DFT results

CSi7 in R3, -1% [11-20] uniaxial strain by PBEsol => average volume per atom 15.5 Å3/atom
cubic SrSnO3 in Pm-3m, at 8 GPa by WC => average volume per atom 13.0 Å3/atom [experiment: SrSnO3 (Pnma) at ambient pressure: volume = 13.07 Å³/atom (diffraction)]
Cd2PCl in P3m1 by PBE+D4 => average volume per atom 28.2 Å3/atom
HgCd4Se5 in I-4m2 by CHGNet 0.3.0 (machine-learned potential) => average volume per atom 30.1 Å3/atom